Simulation summary

Calculations on TlLi₂CuS₂ (P6̄m2) with PET-OMAD-S (machine-learned potential) yield a cell volume per atom of 18.0 Å³ per atom.

With GW (G₀W₀@PBE), we obtain for ordered In₀.₅Ga₀.₂₅Al₀.₂₅As (Pmm2) (-2.4% biaxial strain in the (100) plane) a calculated energy band gap of 0.94 eV.

With r2SCAN meta-GGA, we obtain for AgLiCaS₂ (I4̄m2) an average electron effective mass of 0.27 m_e.

Calculations on Cd3S2Se (P3m1) (-3% biaxial strain in the (10-10) plane, other dimensions held) with PET-OMAD-S (machine-learned potential) yield an E_strained − E_unstrained of 19.47 meV per atom and a mean biaxial stress (tension positive) of -4.267 GPa.

Calculations on Lu₅Ni₁₉B₆ (P6/mmm) with DFT (PBE) yield a cell volume per atom of 11.8 Å³ per atom. Measurements on Lu5Ni19B6 (P6/mmm) find a volume of 12.10 Å³/atom (diffraction).

Calculations on TiWRu₂ (P4/mmm) with SCAN yield a cell volume per atom of 14.4 Å³ per atom.

With DFT (PBE), we obtain for cubic perovskite BaNbO3 (Pm-3m) (+1.5% uniaxial strain along [110]) a cell volume per atom of 14.1 Å³ per atom. Measurements on unstrained BaNbO3 (Pm-3m) find a volume of 13.18 Å³/atom (diffraction).

Calculations on MnFeCo6 (P4/mmm) with optB86b-vdW yield a DOS within ~0.2 eV of EF of 1.608 states/eV per atom, a spin polarization near the Fermi level of -6.06 % and a max. atomic spin moment ms of 2.484 μB.